Simulation summary

* HfZr2Ti2N5 (space group R-3m): PET-MAD-S 1.6 (machine-learned potential) formation energy from the elements -1.93 eV/atom
* aluminum zirconium niobium oxide (AlZr₂NbO₈) (space group I4̄, no. 82): DFT (PBEsol) formation energy from the elements -3.22 eV/atom
* ordered CdS₀.₅Se₀.₅ (space group R3̄m, no. 166), (112̄0) facet, 5.9 Å thick film: r2SCAN meta-GGA specific surface energy 0.79 J/m^2
* Pt3Se4Te2 (space group C2/m), (010) surface, 3.9 Å film: DFT-LDA calculated band gap E_g 0.00 eV
* Mg₃CTe (space group Pm3̄m, no. 221), neutral Hᵢ center, pure-element reservoirs, 35-atom supercell: DFT (PBE) (remark: doubtful: it includes the strain energy of another functional's geometry) formation energy 0.79 eV
* trigonal Te (space group P3121), (0001) surface, 7.9 Å film: DFT (PBEsol) specific surface energy 0.75 J/m^2
* 4H-Ge (space group P63/mmc), (0001) surface, 6.6 Å film, hydrogen-capped: DFT (PBEsol) excess energy per unit surface area vs. the bulk and free H₂ molecules 0.288 J/m^2
* karrooite (MgTi2O5) (space group Cmcm), (001) surface, 10.1 Å film: DFT (PBE) IP 6.12 eV
* ordered GaP₀.₈As₀.₂ (space group Imm2, no. 44), (100) facet, 7.9 Å thick film: PW91 calculated lowest direct band-gap energy E_dir 1.282 eV; vs experiment: GaP0.8As0.2 (alloy, F-43m): smallest direct gap = 2.44 eV (polycrystal, 1e+17 carriers per cm³, 300 K, electroreflectance)
* zinc-blende FeN (space group F-43m), (110) surface, 10.3 Å film: DFT (PBEsol) (remark: doubtful) electron work function 5.22 eV
* lithium niobium sulfide (Li₃NbS₄) (space group P4̄3m, no. 215): DFT (PBE) longitudinal sound velocity v_l (polycrystalline) 3.279 km/s, polycrystalline shear wave velocity 1.908 km/s, Debye temperature from elastic wave velocities 205.1 K
* LaNiSnH2 (space group P63/mmc), (11-20) surface, 4.4 Å film: r2SCAN meta-GGA density of states within about 0.2 eV of the Fermi energy 0.596 states/eV per atom
* cesium silver fluoride (CsAgF₃) (space group I4/mcm, no. 140): DFT (PBEsol) mean atomic volume 17.3 Å³ per atom; vs experiment: volume = 17.94 Å³/atom (diffraction)
* γ-SnF₂, (001) facet, 6.1 Å thick film: HSE06 hybrid DFT calculated band gap E_g 3.98 eV
* Sn₃Ge₂SiN₈ (space group Pm, no. 6), C_N center (site 8 of 8), dopant: C, 6.25%: HSE06@PBE (remark: doubtful) calculated largest energy gap near the Fermi level 1.568 eV
* Au₄O₃S₃ (space group C2, no. 5), (100) facet, 12.9 Å thick film: DFT-LDA IP 6.06 eV
* monoclinic CoGe, (010) facet, 9.3 Å thick film: DFT-LDA density of states within about 0.2 eV of the Fermi energy 0.815 states/eV per atom
* GeSi₁₃ (space group R3m, no. 160), neutral V_Si center (site 3 of 13), 42-site supercell, μ_Si at the Si-rich limit: DFT (PBE) formation energy 3.46 eV
* cadmium antimonide (CdSb₄) (space group P2₁/c, no. 14): DFT (PBE) separation of the closest pair of atoms 2.876 angstrom
* GeSiN2O (space group P1), neutral Si-on-Ge antisite, 30-atom cell, from the pure elements: DFT (PBEsol) (remark: doubtful: it relaxed to a cell whose proportions differ from the given one's by over 8%) formation energy -2.69 eV
* InGaSSe (space group R3m), sheet, 2 layers: DFT-LDA (remark: doubtful) IP 5.37 eV
* MoAlB MAB phase (space group Cmcm, no. 63), neutral V_Al center, pure-element reservoirs, 30-atom supercell: r2SCAN meta-GGA formation energy 1.57 eV
* 3R-MoSSe, atomically thin sheet, 4-layer stack: PBE+D3(BJ) (remark: doubtful) IP 3.62 eV
* ZnGeN₂ (space group P2₁/c, no. 14): MACE-MPA-0 (machine-learned potential) mean atomic volume 12.4 Å³ per atom; vs experiment: ZnGeN2 (Pna21): volume = 11.40 Å³/atom (diffraction)
* HfZrCN (space group R3m, no. 160), (112̄0) facet, 4.9 Å thick film: DFT (PBEsol) density of states within about 0.2 eV of the Fermi energy 0.381 states/eV per atom
* indium gallium aluminum antimonide (InGaAl₂Sb₄) (space group I4̄2m, no. 121): DFT (PBE) formation energy from the elements -0.16 eV/atom
* 2H-WSSe: PBE+D3(BJ) lattice parameter a 3.216 angstrom, c-axis length 12.44 angstrom
* KBiS2 (space group R-3m), (11-20) surface, 8.2 Å film: DFT-LDA calculated band gap E_g 1.95 eV; vs experiment: bulk KBiS2 (R-3m): band gap = 1.55 eV (powder, diffuse reflectance)
* wolframite-type MnWO₄, (001) facet, 10.0 Å thick film: r2SCAN meta-GGA highest spin moment of any atom 4.461 Bohr magnetons
* lead selenide (PbSe), (110)-oriented slab, approximately 15 Å thick: DFT-LDA calculated band gap E_g 0.00 eV
* Ti-Al compound TiAl (space group C2/m, no. 12), (010) facet, 10.2 Å thick film: DFT (PBEsol) specific surface energy 2.03 J/m^2
* Al₃AsSb₂ (space group P3m1, no. 156), neutral V_Al center (site 3 of 6), 48-atom host supercell: DFT (PBE) (remark: doubtful: the moment doesn't fit the electron count, so bands are partly filled on this k-mesh) cell spin magnetic moment 0.778 Bohr magnetons, highest spin moment of any atom 0.166 Bohr magnetons